{"formula": "Na2SnCl4 (sodium tin chloride)", "sg": "#65", "xc": "DFT-PBEsol", "calculated density [g cm⁻³]": 2.755, "nearest-neighbor distance averaged over all atoms [angstrom]": 2.820, "lattice constant a [angstrom]": 7.915, "b-axis lattice constant [angstrom]": 11.47, "lattice parameter c [angstrom]": 4.068, "mean first-shell distance at the Cl site [angstrom]": 2.837}
{"formula": "NbWSe5 (niobium tungsten selenide)", "sg": "#11", "xc": "hybrid DFT (HSE06)", "average DOS within approximately ±0.4 eV of the Fermi level [states/eV per atom]": 0.121}
{"formula": "PtIrGeSi", "sg": "Pm", "case": "+1.5% biaxial strain in the (010) plane, other dimensions held", "xc": "rev-vdW-DF2", "calculated VBM–CBM gap [eV]": 0.0}
{"formula": "ordered AlP0.2As0.8", "sg": "#166", "case": "+3.6% [0001] uniaxial strain", "xc": "GFN1-xTB (tight binding)", "volume [Å3/atom]": 17}
{"formula": "Re3Ge (rhenium germanide)", "sg": "#223", "xc": "MACE-MPA-0 (machine-learned potential)", "frequency of the lowest Γ-point optical mode (negative values denote imaginary frequencies) [cm^-1]": -87.87}
{"formula": "CsCuGeF6", "sg": "#149", "xc": "PET-MAD-S 1.6 (machine-learned potential)", "Hill shear modulus [GPa]": 5.29, "VRH Young's modulus [GPa]": 15.01, "c11 [GPa]": 44.03, "c12 [GPa]": 37.56, "c13 [GPa]": 21.06, "c33 [GPa]": 39.11}
{"formula": "Cr2MoVN4 (chromium molybdenum vanadium nitride)", "sg": "#187", "case": "(0001) biaxial strain, ε = -2.25%", "xc": "MACE-MPA-0 (machine-learned potential)", "strain-induced change in total energy [meV per atom]": 15.27, "direction-averaged in-plane stress σ_ip (positive for tension) [GPa]": -12.67}
{"formula": "marcasite FeS2", "sg": "#58", "case": "+2.4% [010] uniaxial strain", "xc": "TPSS", "volume [Å3/atom]": 14, "measured": "unstrained FeS2 (Pnnm): volume 13.61 Å³/atom (diffraction)"}
{"formula": "RhNi7 intermetallic", "sg": "#225", "case": "(001) biaxial strain, ε = -2.4%", "xc": "PET-OMat-S (machine-learned potential)", "strain-induced change in total energy [meV per atom]": 11.62, "direction-averaged in-plane stress σ_ip (positive for tension) [GPa]": -7.279}
{"formula": "CClN", "sg": "Imm2", "xc": "HSE03", "calculated minimum direct band gap [eV]": 6.997, "harmonic average of the effective mass of holes over crystal directions [m_0]": 1.676}
{"formula": "La2O3 (lanthanum oxide)", "sg": "#62", "xc": "DFT (r2SCAN)", "volume [Å3/atom]": 16, "measured": "La2O3 (Ia-3): volume 18.62 Å³/atom (diffraction)"}
{"formula": "Ag2Se (silver selenide)", "sg": "#224", "xc": "AM05", "volume [Å3/atom]": 31, "measured": "Ag2Se (P212121): volume 19.80 Å³/atom (diffraction)"}
{"formula": "HfNi2Si2 (hafnium nickel silicide)", "sg": "#139", "case": "+1% [110] uniaxial strain", "xc": "DFT (r2SCAN)", "⟨ε_⊥⟩ [%]": -0.297}
{"formula": "Gd3SbO7", "sg": "#63", "xc": "DFT-PBEsol", "formation energy from the elements [eV/atom]": -3.0}
{"formula": "Y2BiS (yttrium bismuth sulfide)", "sg": "#227", "xc": "DFT (r2SCAN)", "volume [Å3/atom]": 26}
{"formula": "C10H7Sb3", "sg": "P-1", "xc": "DFT (LDA)", "remark": "doubtful: it includes the strain energy of another functional's geometry", "formation energy from the elements [eV/atom]": 0.4}
{"formula": "Ca2MnI6", "sg": "P-31m", "case": "at 2 GPa", "xc": "evGW0@r2SCAN", "calculated VBM–CBM gap [eV]": 4.7}
{"formula": "Sn2SiGeO8", "sg": "#51", "xc": "DFT (r2SCAN)", "conduction-band effective mass [m_0]": 0.26}
{"formula": "SnSi7C3Ge5", "sg": "#160", "xc": "DFT-PBEsol", "Debye temperature from elastic wave velocities [K]": 463.6}
{"formula": "Pb6SSe2Te3", "sg": "#12", "xc": "PET-MAD-S 1.6 (machine-learned potential)", "remark": "without LO-TO splitting", "maximum zone-center phonon frequency (no LO-TO splitting) [cm^-1]": 163}
{"formula": "Y4Au2ZnGa intermetallic", "sg": "#166", "xc": "DFT (r2SCAN)", "formation energy from the elements [eV/atom]": -0.7}
{"formula": "PdAg6 intermetallic", "sg": "#166", "case": "pressurized to 10 GPa", "xc": "DFT-PBEsol", "calculated VBM–CBM gap [eV]": 0.0}
{"formula": "MoRh3Co2 intermetallic", "sg": "#187", "xc": "LAK", "remark": "doubtful: it includes the strain energy of another functional's geometry", "formation energy from the elements [eV/atom]": 0.0}
{"formula": "ScIr2In", "sg": "Fm-3m", "xc": "v2-sregTM", "calculated VBM–CBM gap [eV]": 0.0}